DFT results

trigonal ordered GaP₀.₅As₀.₅ (space group P3m1, No. 156), pressure: 3 GPa
functional: GGA-PBE
V/N: 21.7 Å³/atom

wurtzite BP (space group P63mc), +1% biaxial strain in the (0001) plane
functional: PET-OMat-S (machine-learned potential)
V/N: 12.0 Å³/atom
experiment: unstrained BP (F-43m): volume = 11.77 Å³/atom (diffraction)